- Hg<sub>4</sub>Pd<sub>3</sub> (P4/mmm, #123): r2SCAN+rVV10 density 14.02 g/cm³, cohesive energy 2.52 eV/atom, states at Fermi level 0.312 per eV per atom
- Nb<sub>8</sub>TiCrO<sub>7</sub> (P4/mmm, #123): r2SCAN meta-GGA bulk modulus 213 GPa
- MoZr<sub>3</sub>N<sub>6</sub> (Cmcm, #63): r2SCAN meta-GGA formation energy -1.03 eV per atom
- RbTlO2 (I-42d): r2SCAN meta-GGA formation energy -1.08 eV per atom
- Al<sub>3</sub>Ni<sub>3</sub>Ge<sub>4</sub> (Im-3m, #229): r2SCAN meta-GGA net magnetic moment 0.00 μB per atom
- FeNb<sub>2</sub> (Cmcm, #63), double counting: fixed, bands: pbesol, kelvin: 600: PBEsol+DMFT at 600 K with a fixed double counting magnetic ions' share of the states at the poorer edge of the gap by DMFT, taken as 0 if there is no gap or a wide band sets it 0.00 %
- Rb<sub>2</sub>SiF<sub>6</sub> (rubidium fluorosilicate) (Fm-3m, #225): r2SCAN+rVV10 theoretical band gap 8.35 eV
- RuTi<sub>2</sub>O<sub>5</sub> (Cc, #9): r2SCAN+U volume 10.5 Å³ per atom
- LiBi2AsTe2 (P-3m1): r2SCAN+rVV10 net magnetic moment 0.00 μB per atom
- LaSbS (P2<sub>1</sub>/m, #11): r2SCAN+rVV10 bulk modulus 73 GPa
- BiAgLi<sub>2</sub> (Pnma, #62): r2SCAN+D4 volume 19.3 Å³ per atom [measured: BiAgLi2 (F-43m): volume 19.10 Å³/atom (diffraction)]
- GaAsSe(1 0 0) slab (Pbam, #55): r2SCAN meta-GGA surface energy 0.04 J/m²
- Al<sub>2</sub>Mg<sub>2</sub>C<sub>2</sub>S (R-3m, #166): r2SCAN+rVV10 shear modulus 79 GPa, Young's modulus 195 GPa
- Nb<sub>6</sub>CrO<sub>7</sub> (R-3, #148): r2SCAN meta-GGA density 7.03 g/cm³, energy above competing phases 45 meV/atom, cohesive energy 6.57 eV/atom, states at Fermi level 0.33 per eV per atom
- BeZr2O5 (P21/c): r2SCAN meta-GGA density 5.17 g/cm³, energy above competing phases 148 meV/atom, cohesive energy 7.08 eV/atom
- MnRhBi3 (Cmmm): r2SCAN+rVV10 bulk modulus 47 GPa
- MnFe2IrO6 (Ibca): r2SCAN+U formation energy -1.46 eV per atom
- Nb2Fe3Ge (P63/mmc): r2SCAN+rVV10 largest atomic moment 2.40 μB, magnetisation 0.00 T, size of the spin polarisation at Fermi level 0.00 %, lead of parallel spins over the best other order -22 meV per magnetic atom
- Bi<sub>2</sub>Se<sub>3</sub> (bismuth(III) selenide) (C2/m, #12): G0W0@r2SCAN (with r2SCAN's spin-orbit coupling added) theoretical least direct gap by G0W0 with spin-orbit coupling 0.93 eV, theoretical excess of the least direct gap over the band gap by G0W0 with spin-orbit coupling 0.01 eV
- Mn<sub>3</sub>P (Pm-3m, #221): r2SCAN meta-GGA formation energy -0.26 eV per atom
- SrZrO<sub>3</sub> (SZO) (Imma, #74): AFQMC on cohesion (against r2SCAN) correction by AFQMC to the cohesive energy 0.05 eV per atom
- WTiLa<sub>2</sub>S<sub>6</sub> (P2<sub>1</sub>/m, #11): r2SCAN+rVV10 net magnetic moment 0.00 μB per atom
- InNbFe<sub>2</sub> (P3m1, #156): r2SCAN+rVV10 density 8.03 g/cm³, cohesive energy 4.64 eV/atom, states at Fermi level 0.472 per eV per atom
- CuBSeS (I2<sub>1</sub>2<sub>1</sub>2<sub>1</sub>, #24): r2SCAN meta-GGA density 5.00 g/cm³, energy above competing phases 37 meV/atom, cohesive energy 4.20 eV/atom
- V<sub>6</sub>LiOF<sub>23</sub> (Cm, #8): r2SCAN+U+rVV10 formation energy -2.94 eV per atom
- Mn<sub>4</sub>LuSi<sub>2</sub>(3 1 0) slab (P4<sub>2</sub>/mnm, #136): r2SCAN meta-GGA work function 4.28 eV
- Zn<sub>3</sub>CuO<sub>3</sub> (P3m1, #156): r2SCAN meta-GGA formation energy -1.17 eV per atom
- AlCdSbSe (Cc, #9): HSE06 hybrid DFT theoretical least direct gap 1.58 eV
- rhombohedral vanadium(III) oxide, bands: r2scan, kelvin: 600: r2SCAN+DMFT on the frontier bands at 600 K, paramagnetic paramagnet's gap by DMFT on the frontier bands 0.0 eV, paramagnet's lasting local moment along one axis by DMFT on the frontier bands 1.7 μB [measured: V2O3 (phase not stated): band gap 0.66 eV (70 K)]
- Rh<sub>4</sub>SbTe<sub>3</sub> (Pm, #6): r2SCAN meta-GGA density 9.23 g/cm³, energy above competing phases 64 meV/atom, cohesive energy 4.25 eV/atom, states at Fermi level 0.41 per eV per atom
- CsFeO2 (P212121): HSE06 hybrid DFT volume 18.8 Å³ per atom
- RuAuF<sub>7</sub> (P-1, #2): a learned potential, on a structure that the potential relaxed and DFT didn't volume by a learned potential, on a structure that it relaxed and DFT didn't 14.89 Å³ per atom, formation energy by a learned potential, on a structure that it relaxed and DFT didn't -1.315 eV per atom, energy above rivals by a learned potential, on a structure that it relaxed and DFT didn't 32 meV per atom